trigonal Ca₂F₆Sr (P-31m, trigonal), under biaxial strain of +1.6% in the (0001) plane, other dimensions fixed | PET-OMat-S (machine-learned potential) | strain energy 3.807 meV/atom | average in-plane stress (tensile positive) 2.103 GPa
orthorhombic Al₂Ga₃N₃O₃ (Pmm2, orthorhombic) | r2SCAN+D3(BJ) (remark: doubtful) | hole effective mass mh* harmonically averaged over directions 2.309 m_0
rhombohedral ordered Hg₀.₂₅Zn₀.₇₅S (R3m, rhombohedral) | Stillinger-Weber (force field) | average volume per atom 21.1 Å3/atom
Ti2V2CN3 (Pm) | DFT (r2SCAN) | average nearest-neighbor distance at the 6-coordinate Ti site 2.102 Å
tetrarooseveltite (AsBiO₄) | DFT (PBEsol) | lowest Γ-point phonon frequency excluding acoustic modes (imaginary reported as negative) 81.14 cm-1
SbCl2Br (P1) | DFT (LDA) (remark: without LO-TO splitting) | maximum zone-center phonon frequency (no LO-TO splitting) 274 cm-1
In2Al3P3As2 (R3m) | PET-OMAD-S (machine-learned potential) (remark: without LO-TO splitting) | maximum zone-center phonon frequency (no LO-TO splitting) 435 cm-1
luzonite AsCu₃S₄, +1% [100] uniaxial strain | DFT (r2SCAN) | lowest Γ-point phonon frequency excluding acoustic modes (imaginary reported as negative) 73.93 cm-1
monoclinic ordered In₂S₀.₅Se₂.₅ (C2/m, monoclinic) | DFT (r2SCAN) | average nearest-neighbor distance at the 6-coordinate In site 2.757 Å
t-O₂Zr | DFT (r2SCAN) | average volume per atom 11.3 Å3/atom [lab value: volume = 11.16 Å³/atom (diffraction)]
ScAlN2 (C2/m) | HISS | average volume per atom 11.4 Å3/atom
cubic F₆InLiRb₂ (Fm-3m, cubic) | HSE12 | calculated Eg (direct) 8.454 eV
tetragonal AsBrMgSr (P4/nmm, tetragonal) | GLLB-SC | electron band mass 0.26 m_0
BaZn3Al4 (P4/mmm), on the lattice of CaZn3Al4 | DFT (PBEsol) | ρ(300 K) 10.1 μΩ cm
monoclinic NbO₅V (P2₁/m, monoclinic) | HSE06+D3(BJ) | calculated Eg 3.30 eV
Sr2TiSnO6 (I4/m) | PET-OMat-S (machine-learned potential) | average volume per atom 13.0 Å3/atom
trigonal Hf₃Pt₂ (P-3m1, trigonal) | DFT (PBEsol) | lowest Γ-point phonon frequency excluding acoustic modes (imaginary reported as negative) 66.27 cm-1
Tl4SiGe3P4 (Cm) | PET-MAD-S 1.6 (machine-learned potential) | formation energy per atom 0.13 eV per atom
rhombohedral ordered Ga₀.₅Al₀.₅P₀.₅As₀.₅ (R3m, rhombohedral), [0001] axis strained by -3%, remaining dimensions unchanged | rSCAN | calculated Eg (direct) 1.494 eV
IrCuZnAl (I-4m2) | DFT (PBEsol) | electronic density of states near the Fermi level (within about 0.2 eV) 0.307 states/eV per atom | mean Fermi velocity ⟨vF⟩ 7.329 10⁵ m/s | G_VRH 63.66 GPa | E_Hill 171.6 GPa | elastic stiffness c11 245.1 GPa | elastic stiffness c12 136.8 GPa
triclinic ordered AuSeBr₀.₅Cl₀.₅ (P1, triclinic) | PET-OMAD-S+D3(BJ) (machine-learned potential) | average volume per atom 24.4 Å3/atom
CaMgPH (R-3m), +2% biaxial strain in the (11-20) plane | HSE03 | calculated Eg (direct) 2.830 eV | strain energy 4.753 meV/atom | average in-plane stress (tensile positive) 1.983 GPa
trigonal Al₂Fe₃Sn (P-3m1, trigonal) | DFT (LDA) | magnetic moment 0.19 μ_B/atom
AuAlS2 (P2/c), +0.75% uniaxial strain along [001] | hybrid DFT (HSE06) | calculated Eg (direct) 2.271 eV | strain energy 0.389 meV/atom | longitudinal stress in uniaxial tension (+) or compression (−) 0.878 GPa
Zr2Pt2GaSb (I-42d) | PET-OMAD-S (machine-learned potential) | formation energy per atom -1.01 eV per atom
monoclinic AuP₂ (P2₁/c, monoclinic) | AM05 (remark: doubtful: it includes the strain energy of another functional's geometry) | formation energy per atom -0.05 eV per atom
rhombohedral Bi₃ScSe₃Te₃ (R3m, rhombohedral) | PET-MAD-S 1.6+D3(BJ) (machine-learned potential) | elastic stiffness c44 17.98 GPa | ν_VRH 0.263
tetragonal Ga₂MgN₄Si (I-42m, tetragonal), (001) in-plane biaxial strain of -3% | GW (G0W0 from r2SCAN) | calculated Eg 4.81 eV
NiAl2 (Fm-3m) | hybrid DFT (HSE06) | average volume per atom 14.9 Å3/atom
hexagonal AgAu₅ (P-62m, hexagonal), sheared by +0.75% between the [0001] and [11-20] axes | DFT (r2SCAN) | ⟨dNN⟩ 2.896 Å | shortest Au nearest-neighbour distance 2.896 Å | longest Au–X distance (X = first-shell neighbor) 2.945 Å
orthorhombic Si₂WZr (Imm2, orthorhombic) | hybrid DFT (HSE06) | electronic density of states near the Fermi level (within about 0.2 eV) 0.318 states/eV per atom | mean Fermi velocity ⟨vF⟩ 5.721 10⁵ m/s
LaNi2Si (R-3m) | rSCAN | calculated Eg 0.00 eV